Simulation summary

Within r²SCAN, tetragonal Be1 O7 Si2 Sr2 in P-42₁m is found to have a calculated band gap of 5.7 eV. triclinic Cu1 Li7 O10 Te2 in P-1 was studied in DD-r2SCANH with spin-orbit coupling, where its calculated band gap equals 3.4 eV. Within r2SCANh, tetragonal Al1 Fe1 Na2 O4 in P4₁ is found to have a calculated band gap of 4.4 eV. Within HSE, tetragonal As8 Be3 Ge4 Zn1 in P-4 is found to have a calculated band gap of 1.3 eV. tetragonal Cu2 O5 S2 Sc2 Sr3 in I4/mmm was studied in HSE, where its calculated band gap equals 3.1 eV. Measurements on Cu2 O5 S2 Sc2 Sr3 (I4/mmm) find an optical gap of 3.1 eV (at an unstated temperature). monoclinic Ca2 O6 Pb1 Ti1 in P2₁/c was studied in DD-r2SCANH with spin-orbit coupling, where its calculated band gap equals 3.8 eV. Within HSE, Ba7SrPb4Ti4O24 in Pmm2 is found to have a calculated band gap of 1.1 eV. Within HSE, orthorhombic ordered Hg₀.₅Cd₀.₅S in Pna2₁ is found to have a calculated band gap of 1.3 eV.